PBE gives the (001) NiAl$_2$ surface (No. 71) (16.0 Å film) an avg. NN distance r$_{NN}$ of 2.559 angstrom, a film thickness (nucleus to nucleus) of 14.80 angstrom and a minimum atomic pair distance r$_{min}$ of 2.539 angstrom.
rev-vdW-DF2 gives a sheet of BN (Fmm2) (5 layers) an ionization potential of 5.9 eV.
LDA gives YGaO$_3$ (No. 140) a volume of 11 A^3/atom.
r²SCAN predicts that a neutral O vacancy (site 3 of 4) in VNbO4 (P21) (36-atom cell, from the pure elements) (remark: doubtful: it includes the strain energy of another functional's geometry) has an energy of formation of 5.3 eV.
PBE predicts that N substituting for C in Al2CS (R3m) (under -2% of biaxial strain in the (0001) plane (on the ordered crystal's own axes), 1 in 7) (remark: doubtful) has a total spin moment per cell of 0.087 Bohr magnetons and a highest spin moment of any atom of 0.001 Bohr magnetons.
PBE predicts that the neutral N interstitial (N$_\text{i}$) in fluorite-type Al$_2$Cu (24-atom cell) has a DOS near E$_F$ (about ±0.4 eV) of 0.320 states/eV per atom.
PBE gives the (001) NiCu$_4$ surface (No. 12) (5.4 Å film) an E$_{vac}$ − E$_F$ of 4.5 eV.
rev-vdW-DF2 gives WMoTe$_4$ (No. 12) a volume of 25 A^3/atom.
PBE+D3(BJ) predicts that a 2D sheet of InTe (No. 160) (2 layers) has an ionization potential of 5.0 eV.
PBE gives the (001) surface of Li2AgSn2 (I41/amd) (5.0 Å film) a DOS near E$_F$ (about ±0.2 eV) of 0.646 states/eV per atom.
PBE0@PBE predicts that a neutral Se self-interstitial (Se$_\text{i}$) in Sb$_2$SeTe$_2$ (No. 1) (30-atom cell) has a computed max. energy gap near E$_F$ of 1.271 eV and a computed electronic gap between occupied and empty levels of 1.271 eV. Experimentally, undoped Sb2SeTe2 (alloy, R-3m) has a band gap of 0.38 eV (4.2 K, infrared transmission).
HSE06@PBE predicts that the (11-20) CaGaGeH surface (No. 156) (8.3 Å film) has a computed lowest direct band-gap energy E$_{dir}$ of 1.193 eV.
PBEsol gives the (010) MoAg surface (No. 11) (6.1 Å film) an E$_{vac}$ − E$_F$ of 4.6 eV.
optB88-vdW gives MgSn$_2$GeO$_4$ (No. 6) an electron band mass of 0.41 mₑ.
mBJ gives Bi substituting for Sn in SnGeO4 (Pmn21) (1 in 4) (remark: doubtful: the moment doesn't fit the electron count, so bands are partly filled on this k-mesh) a total spin moment per cell of 0.875 Bohr magnetons and a highest spin moment of any atom of 0.148 Bohr magnetons.
optB88-vdW predicts that the (100) SrPd$_2$Ge$_2$ surface (No. 139) (6.5 Å film) (remark: doubtful: it includes the strain energy of another functional's geometry) has a surface formation energy of 1.0 J/m².